Simulation summary

At the PBE+D3 level, B2PSb (R3m) (-3% uniaxial strain along [0001]) shows a harmonic mean of the directional hole effective masses of 0.255 mₑ, an E$_{strain}$ of 13.34 meV atom⁻¹ and a stress along the uniaxial loading direction (positive for tension) of -9.721 GPa.

According to LDA, ordered Ga$_{0.5}$Al$_{0.5}$Sb (P$\bar{4}$m2, no. 115) has a harmonic mean of the directional hole effective masses of 0.068 mₑ.

At the r²SCAN level, elpasolite Cs$_{2}$NaYF$_{6}$ (Fm$\bar{3}$m, no. 225) (remark: doubtful) shows a harmonic mean of the directional hole effective masses of 8.249 mₑ.

According to GGA-PBEsol, BAlN$_{2}$ (R3m, no. 160) (remark: doubtful) has a harmonic mean of the directional hole effective masses of 0.692 mₑ.

According to GGA-PBE, HfSiC2 (P3m1) (-0.8% uniaxial strain along [1-100]) has a harmonic mean of the directional hole effective masses of 0.783 mₑ, an E$_{strain}$ of 0.559 meV atom⁻¹ and a stress along the uniaxial loading direction (positive for tension) of -1.666 GPa.

According to LDA, ilmenite CdSnO$_{3}$ (remark: doubtful) has a harmonic mean of the directional hole effective masses of 2.468 mₑ.

According to RPBE, rutile GeO2 (P42/mnm) has a harmonic mean of the directional hole effective masses of 1.317 mₑ.

At the revPBE level, ordered Na$_{0.5}$Li$_{2.5}$Sb (P3m1, no. 156) shows a harmonic mean of the directional hole effective masses of 0.440 mₑ.

According to GGA-PBEsol, Li$_{2}$ZrN$_{2}$ (P$\bar{3}$m1, no. 164) (ε$_{biax}$ = +1.6% in the (0001) plane, all other strains zero) has a harmonic mean of the directional hole effective masses of 0.490 mₑ, an E$_{strain}$ of 6.577 meV atom⁻¹ and a direction-averaged in-plane stress σ$_{ip}$ (positive for tension) of 6.486 GPa.

At the GFN1-xTB (tight binding) level, cubic BAs (F-43m) (+3% biaxial strain in the (001) plane) shows a harmonic mean of the directional hole effective masses of 0.191 mₑ, an E$_{strain}$ of 22.10 meV atom⁻¹ and a direction-averaged in-plane stress σ$_{ip}$ (positive for tension) of 8.615 GPa.

According to GGA-PBEsol, Al4PAs3 (R3m) has a harmonic mean of the directional hole effective masses of 0.272 mₑ.

According to LAK, γ-Mg$_{2}$SiO$_{4}$ (ε_[001] = +1.6%, uniaxial) (remark: doubtful) has a harmonic mean of the directional hole effective masses of 6.969 mₑ.

When BaO (Fm-3m) is measured, the shear modulus is 35.4 GPa, the C11 is 125.7 GPa (single crystal, 293 K, ultrasonic) and the C12 is 48.1 GPa (single crystal, 293 K, ultrasonic). According to GGA-PBE, rock-salt BaO (Fm-3m) has a harmonic mean of the directional hole effective masses of 1.075 mₑ, a G$_{H}$ of 36.02 GPa, a Hill-averaged Young's modulus of 92.13 GPa, a second-order elastic constant C$_{11}$ of 118.2 GPa and a second-order elastic constant C$_{12}$ of 45.13 GPa.

According to r2SCAN+D3(BJ), CdCl2-type CdBr$_{2}$ (+4.5% uniaxial deformation along [11$\bar{2}$0], cell otherwise fixed) (remark: doubtful) has a harmonic mean of the directional hole effective masses of 1.346 mₑ.

According to GGA-PBEsol, half-Heusler HfPtGe (+2.4% uniaxial deformation along [001], cell otherwise fixed) has a harmonic mean of the directional hole effective masses of 0.289 mₑ, an E$_{strain}$ of 6.475 meV atom⁻¹ and a stress along the uniaxial loading direction (positive for tension) of 5.078 GPa.

In experiments on unstrained SiC (3C, F-43m), the hole mass is 0.45 m_e. According to GGA-PBEsol, 3C-SiC (ε_[110] = +1.6%, uniaxial) has a harmonic mean of the directional hole effective masses of 0.490 mₑ, an E$_{strain}$ of 3.344 meV atom⁻¹ and a stress along the uniaxial loading direction (positive for tension) of 6.969 GPa.

At the r²SCAN level, ordered In$_{0.25}$Al$_{0.75}$P$_{0.5}$As$_{0.5}$ (P$\bar{4}$m2, no. 115) shows a harmonic mean of the directional hole effective masses of 0.293 mₑ.

According to GGA-PBEsol, MgGeN$_{2}$ (R$\bar{3}$m, no. 166) (+1.5% biaxial strain parallel to (0001)) (remark: doubtful) has a harmonic mean of the directional hole effective masses of 0.579 mₑ.

Measurements on GeTe (R3m) find a hole mass of 0.3 m_e (2e+20 carriers per cm³, density-of-states). At the SCAN level, α-GeTe (R3m, no. 160) (ε$_{biax}$ = +1.6% in the (0001) plane, all other strains zero) (remark: doubtful) shows a harmonic mean of the directional hole effective masses of 0.081 mₑ.

At the r²SCAN level, cubic K3Bi (Fm-3m) (on the lattice of K3Sb) (remark: doubtful) shows a harmonic mean of the directional hole effective masses of 0.421 mₑ.

In the lab, ZnO (wurtzite, P63mc) at ambient pressure shows a hole mass of 0.59 m_e. According to r²SCAN, zincite (ZnO) (at a pressure of 2.5 GPa) has a harmonic mean of the directional hole effective masses of 0.562 mₑ.

According to GGA-PBEsol, KTaO3 (Pm-3m) (remark: doubtful) has a harmonic mean of the directional hole effective masses of 1.450 mₑ.

At the GGA-PBEsol level, zinc-blende BP (F$\bar{4}$3m, no. 216) (at a pressure of 12 GPa) shows a harmonic mean of the directional hole effective masses of 0.277 mₑ.

At the GGA-PBE level, ferroelectric LiNbO$_{3}$ shows a harmonic mean of the directional hole effective masses of 1.960 mₑ.